Computed values

We ran PET-OMat-S (machine-learned potential) on hafnium digermanide (space group Fddd, #70) (remark: without LO-TO splitting) and found that its highest Γ-point phonon frequency is 225 1/cm. We ran MACE-MPA-0 (machine-learned potential) on CaLa2TiO6 (space group C2/m) (remark: without LO-TO splitting) and found that its highest Γ-point phonon frequency is 662 1/cm. When AlNiRuNb (space group F-43m, #216) is calculated with HSE06 (remark: without LO-TO splitting), the highest Γ-point phonon frequency is 298 1/cm. We ran r2SCAN on LiI2 (space group P-1, #2) (remark: without LO-TO splitting) and found that its highest Γ-point phonon frequency is 296 1/cm. We ran rVV10 on ZnN6 (space group P2_1/c, #14) (+1.5% equibiaxial strain in (100), other strain components zero) (remark: without LO-TO splitting) and found that its highest Γ-point phonon frequency is 2173 1/cm. We ran PBEsol on ordered Cs0.25K0.75Cl (space group Cmmm, #65) (+1.5% equibiaxial strain in (010)) (remark: without LO-TO splitting) and found that its highest Γ-point phonon frequency is 154 1/cm. We ran PBEsol on ZnPd3 (space group Pm-3m, #221) (remark: without LO-TO splitting) and found that its highest Γ-point phonon frequency is 230 1/cm. We ran PET-MAD-S 1.6 (machine-learned potential) on Ru3Ti2Ta (space group P4/mmm, #123) (remark: without LO-TO splitting) and found that its highest Γ-point phonon frequency is 295 1/cm. When Zn3Cd3S2Se4 (space group P3m1, #156) (+0.8% axial strain in the [1-100] direction) is calculated with HSE06 (remark: without LO-TO splitting), the highest Γ-point phonon frequency is 319 1/cm. When SnCd3STe3 (space group Pm) (on the lattice of SnGe3STe3) is calculated with MACE-MPA-0 (machine-learned potential) (remark: without LO-TO splitting), the highest Γ-point phonon frequency is 207 1/cm. We ran HSE06 on Ga2ZnMgSr (space group I-4m2, #119) (+0.75% equibiaxial strain in (110)) (remark: without LO-TO splitting) and found that its highest Γ-point phonon frequency is 235 1/cm. We ran HISS on CaMnF6 (space group R-3) (+0.5% biaxial strain in the (0001) plane) (remark: without LO-TO splitting) and found that its highest Γ-point phonon frequency is 677 1/cm. We ran r2SCAN on InHg2AgSe3S (space group Cm, #8) (remark: without LO-TO splitting) and found that its highest Γ-point phonon frequency is 287 1/cm. When ordered Zr0.5Ti0.5Fe2 (space group F-43m, #216) is calculated with SevenNet-0 (machine-learned potential) (remark: without LO-TO splitting), the highest Γ-point phonon frequency is 320 1/cm. We ran LDA on CsI2 (space group C2/m, #12) (remark: without LO-TO splitting) and found that its highest Γ-point phonon frequency is 165 1/cm. We ran PBEsol on MgRbSb (space group P4/nmm, #129) (remark: without LO-TO splitting) and found that its highest Γ-point phonon frequency is 258 1/cm. We ran PET-MAD-S 1.6 (machine-learned potential) on Co2RhNi3Mg6 (space group Immm) (-2% biaxial strain in the (001) plane) (remark: without LO-TO splitting) and found that its highest Γ-point phonon frequency is 367 1/cm. When BiCu2LiS4 (space group I-42m, #121) is calculated with PET-MAD-S 1.6 (machine-learned potential) (remark: without LO-TO splitting), the highest Γ-point phonon frequency is 386 1/cm. When Z phase (CrNbN) is calculated with SevenNet-0 (machine-learned potential) (remark: without LO-TO splitting), the highest Γ-point phonon frequency is 507 1/cm. When Cr2TiCN2 (space group P3m1, #156) is calculated with r2SCAN (remark: without LO-TO splitting), the highest Γ-point phonon frequency is 778 1/cm. We ran PBEsol on PtRu4Ti (space group F-43m, #216) (at the lattice parameters of TiCo4Pt) (remark: without LO-TO splitting) and found that its highest Γ-point phonon frequency is 532 1/cm. We ran PBEsol on In3AlSb2As2 (space group R3m) (+1.2% biaxial strain in the (0001) plane) (remark: without LO-TO splitting) and found that its highest Γ-point phonon frequency is 333 1/cm. When AgRbS (space group P6_3/mmc, #194) is calculated with vdW-DF3-opt2 (remark: without LO-TO splitting), the highest Γ-point phonon frequency is 199 1/cm. We ran HSE06 on SnInAg2Sb2 (space group R3m, #160) (remark: without LO-TO splitting) and found that its highest Γ-point phonon frequency is 133 1/cm. When BiInSb2S6 (space group Cm) is calculated with PET-OMat-S+D3(BJ) (machine-learned potential) (remark: without LO-TO splitting), the highest Γ-point phonon frequency is 291 1/cm. When MoCaBa2O6 (space group C2/m, #12) is calculated with N12 (remark: without LO-TO splitting), the highest Γ-point phonon frequency is 780 1/cm. When MoCaBa2O6 (Fm-3m) is measured, the highest zone-centre phonon is 802 cm⁻¹ (powder, Raman). When GaInBP3 (space group P6_3mc, #186) (-3% equibiaxial strain in (0001), other strain components zero) is calculated with PET-OMAD-S (machine-learned potential) (remark: without LO-TO splitting), the highest Γ-point phonon frequency is 706 1/cm. We ran r2SCAN on ordered Cd0.4Zn0.6S0.6Te0.4 (space group R3m, #160) (remark: without LO-TO splitting) and found that its highest Γ-point phonon frequency is 327 1/cm. We ran rVV10 on mercury dichloride (space group P3m1, #156) (remark: without LO-TO splitting) and found that its highest Γ-point phonon frequency is 209 1/cm. When NiRuW2 (space group Pmm2, #25) (-1% axial strain in the [001] direction) is calculated with r2SCAN (remark: without LO-TO splitting), the highest Γ-point phonon frequency is 239 1/cm. We ran MACE-MPA-0 (machine-learned potential) on Pt2HfSi2 (space group I4/mmm, #139) (at the lattice parameters of HfNi2Si2) (remark: without LO-TO splitting) and found that its highest Γ-point phonon frequency is 729 1/cm. We ran EAM (force field) on MoTa7 (space group Cmmm, #65) (remark: without LO-TO splitting) and found that its highest Γ-point phonon frequency is 183 1/cm.